Calculated properties

| Crystal | Symmetry | System | Method | Remark | Result | measured |
|---|---|---|---|---|---|---|
| Sb2SeTe | P3m1, no. 156 | S atom occupying a Se lattice site (site 1 of 3), site fraction 1/12 | PBE+D3(BJ) | - | a-axis lattice constant 4.188 Å; unit cell dimension c 22.76 Å; average nearest-neighbor distance at the 3-coordinate dopant site 2.728 Å; relative variation of the volume per atom -0.429 % | - |
| Br9Cs3P2 | P-3m1, no. 164 | - | SevenNet-0 (machine-learned potential) | - | bulk elastic modulus 5 GPa | - |
| Fe4Co | I4/mmm | (001) surface, 14.1 Å film | DFT (LDA) | - | net magnetization 2.3 Bohr magnetons per atom | - |
| Hf2ZrTiN4 | Pmmm | - | AM05 | doubtful: it includes the strain energy of another functional's geometry | formation energy per atom -1.8 eV per atom | - |
| SiSn | F-43m | (110) surface, 8.6 Å film, hydrogen-capped | DFT-PBE | - | electron affinity 3.5 eV | - |
| AgCdO4V | Pnma, no. 62 | Mg atom occupying an Ag lattice site, site fraction 1/4 | DFT-PBE | - | substitution energy E_sub -3.0 eV | - |
| C2Ca3Hf3Sn2 | P-4m2, no. 115 | - | DFT-PBEsol | doubtful: the average over energy may be far from the value at the Fermi level itself, and can even change the other way | density of states within about 0.4 eV of the Fermi energy 0.471 states/eV per atom | - |
| GeO4Sn(0 1 0) surface | Cmmm, no. 65 | film 6.6 angstroms in thickness | DFT-PBEsol | - | ionisation energy 7.7 eV | - |
| YBiSbO4Br | I4/mmm | - | DFT-PBEsol | - | formation energy per atom -2.1 eV per atom | - |
| Ga3In3Se2Te4 | Cm, no. 8 | two-dimensional structure, 2L | r²SCAN+D3(BJ) | - | mean nearest-neighbour distance 2.611 Å; separation of the outermost nuclei along the surface normal 13.03 Å; average layer-to-layer distance 7.673 Å | - |
| In2BAs3 | Imm2 | - | PET-OMAD-S (machine-learned potential) | - | formation energy per atom 0.0 eV per atom | - |
| AsCuSiZr(1 0 0) surface | P4/nmm, no. 129 | film 7.3 angstroms in thickness | optB86b-vdW | - | density of states within about 0.2 eV of the Fermi energy 0.514 states/eV per atom | - |
| L12-ordered AgAu3 | - | - | PET-MAD-S 1.6 (machine-learned potential) | - | volume 18 Å³/atom | - |
| Ca2P(10-11) surface | R-3m, no. 166 | film 3.5 angstroms in thickness | DFT (r2SCAN) | doubtful: it includes the strain energy of another functional's geometry | surface energy per unit area 0.6 J m-2 | - |
| HfTiSi2Te8 | - | sheet | PBEsol0 | - | electron affinity 3.6 eV | - |
| S4Ta2Zn | P-3m1, no. 164 | two-dimensional structure, layer count 1 | PBE+D3(BJ) | - | theoretical Eg^dir 0.916 eV | - |
| cotunnite-type O2Zr(0 0 1) surface | - | film 12.9 angstroms in thickness | PBE0@PBE | - | theoretical VBM–CBM gap 6.0 eV | O2Zr (phase not stated): band gap = 5.8 eV (gate oxide) |
| B4N3P | R-3m, no. 166 | two-dimensional structure, 5L | DFT (LDA) | doubtful | electron affinity 3.6 eV | - |
| Co4Fe | C2/m, no. 12 | - | MEAM (force field) | - | bulk elastic modulus 205 GPa | - |
| CaGa | Cmcm | - | DFT-PBE | - | density of states within about 0.4 eV of the Fermi energy 0.504 states/eV per atom | - |
| wurtzite GaP | - | - | HSE06@PBE | - | theoretical VBM–CBM gap 2.2 eV | GaP (P63mc): band gap = 2.19 eV (nanostructure, film, 10 K, photoluminescence excitation) |
| Bi2Ca4O(1 0 0) surface | I4/mmm, no. 139 | film 11.8 angstroms in thickness | DFT-PBEsol | - | work function Φ 3.2 eV | - |
| rock-salt PbS(0 0 1) surface | - | film 8.9 angstroms in thickness | PW91 | doubtful: it includes the strain energy of another functional's geometry | surface energy per unit area 0.3 J m-2 | - |
| rutile MoO2(1 0 0) surface | P42/mnm, no. 136 | film 4.6 angstroms in thickness | DFT-PBEsol | - | mean nearest-neighbour distance 1.892 Å; film thickness measured between the outermost atomic centers 4.277 Å; minimum interatomic distance 1.887 Å | - |